Simulation summary

Calculations on Ga2TeSe (space group Ima2) (biaxial ε∥ = +3%, (001) plane) with DFT-HSE06 yield a theoretical smallest direct gap of 0.682 eV, an energy relative to the unstrained cell of 7.014 meV/atom and a mean in-plane stress, positive in tension of 1.452 GPa. When GaTe0.5Se0.5 (alloy, monoclinic, C2/m) is measured, the band gap is 1.8 eV (nanostructure, photoluminescence).
With evGW0@r²SCAN, we obtain for MoCl6 (space group P-31m) (at 1 GPa) a theoretical band gap of 2.6 eV.
Calculations on Li2TaO3 (space group Immm) with DFT-r2SCAN yield a formation energy of -2.6 eV per atom.
With DFT-PBEsol, we obtain for GaB4As3PSb (space group P1) (biaxial ε∥ = +2%, (100) plane) (remark: doubtful) a mean electron effective mass of 0.32 electron masses.
With DFT-r2SCAN, we obtain for In4PAsSb2 (space group I-42m) a volume of 31 Å³ per atom.
Calculations on RhSn2 (space group Fm-3m) with PET-MAD-S 1.6 (machine-learned potential) yield a formation energy of -0.4 eV per atom.
With DFT (LDA), we obtain for BaPbHgO2Cl2 (space group Cm) a mean electron effective mass of 0.80 electron masses.
Calculations on Ba2RuHgN (space group P4/mmm) with DFT-r2SCAN yield a bulk modulus of 61 GPa.